Formula & Symmetry & Case & Method & Remark & Result & experiment \\
\hline
HgHf3B4 & P-6m2, No. 187 & - & DFT-PBEsol & - & resistivity at 300 K of a square wire 8 nm wide, with spin-orbit coupling 17.8 μΩ cm & - \\
BiSBr & Pnma, No. 62 & - & hybrid DFT (HSE06) & - & calculated band gap 2.6 eV & optical gap 1.96 eV (optical absorption) \\
CH3Cl & Cmc21, No. 36 & - & r2SCAN+D4 & - & net moment 0.0 μB/atom & - \\
Zr2B & P-3m1, No. 164 & - & DFT-PBEsol & - & volume 16 Å³/atom & - \\
KZn(SO4)Cl & P4/n & - & DFT-PBEsol & - & net moment 0.0 μB/atom & - \\
Mg2Li2S3 & R-3m, No. 166 & - & DFT (r2SCAN) & - & volume 16 Å³/atom & - \\
NbSr2SbO6 & R3, No. 146 & - & DFT (r2SCAN) & - & calculated band gap 3.0 eV & - \\
ZnCoNb4 & P4/mcc, No. 124 & - & anisotropic Eliashberg theory in r2SCAN & - & superconducting temperature by anisotropic Eliashberg theory in r2SCAN 5.7 K & - \\
W2ZnO5Cl4 & I-4m2, No. 119 & - & r2SCAN+D4 & - & energy of formation -1.9 eV/atom & - \\
YB2C2 & Pmmm, No. 47 & - & DFT (r2SCAN) & - & net moment 0.0 μB/atom & - \\
NdNaO2 & I41/amd, No. 141 & - & DFT (r2SCAN) & without LO-TO splitting & top optical phonon 391 cm-1 & - \\
SnInCuSe4 & I-4, No. 82 & - & r2SCAN+rVV10 & - & volume 26 Å³/atom & - \\
zinc-blende MgSe & F-43m & - & r2SCAN, of the electrons alone, at long wavelengths & - & birefringence 0.000; refractive index 2.059 & MgSe (phase not stated): refractive index 2.48 (at 589 nm) \\
Li2GeO3 & Cmc21 & - & hybrid DFT (HSE06) & - & calculated least direct gap 5.65 eV & optical gap 6.0 eV \\
Na3BN2 & Immm, No. 71 & - & DFT (r2SCAN) & - & energy of formation -0.5 eV/atom & - \\
TlNaO & Pnma, No. 62 & - & DFT (r2SCAN) & - & net moment 0.0 μB/atom & - \\
HfSrS3 & Pnma, No. 62 & - & r2SCAN+rVV10, averaged at 300 K & - & mean hole mass 0.59 mₑ & - \\
SnNiCa & Pnma, No. 62 & - & DFT (r2SCAN) & - & volume 21 Å³/atom & - \\
Li2KBr3 & Cmc21, No. 36 & - & DFT (r2SCAN) & - & volume 31 Å³/atom & - \\
PtLi2P & R-3m, No. 166 & - & phonons alone in r2SCAN, at 300 K & - & mean free path of electrons at 300 K in r2SCAN 6.6 nm & - \\
BeHfB & P63/mmc, No. 194 & - & DFT-PBEsol & - & logarithmic mean energy of the phonons that couple 31.7 meV; London penetration depth without defects 40 nm; coherence length without defects 1297 nm; product of λ and the phonons' mean square energy 879 meV² & - \\
SbSCl & Pnma, No. 62 & - & a calculation of effective masses (r2SCAN on HSE06+D3's structure, without spin-orbit coupling) & - & mean hole mass 0.71 mₑ; density-of-states mass of the electrons 1.21 mₑ; electron mass in the lightest direction in r2SCAN 0.30 mₑ; electron mass in the heaviest direction 1.72 mₑ; electrons' distance to the next band at their edge 0.39 eV; density-of-states mass of the holes 1.14 mₑ & - \\
CsBr2Cl & R3m & - & r2SCAN+rVV10 & - & energy of formation -1.2 eV/atom & - \\
AlSc2Ge & Fm-3m, No. 225 & wavelength: 250, thickness: 10 & PBEsol, from the optical spectrum & - & plasma energy of the free electrons 5.24 eV & - \\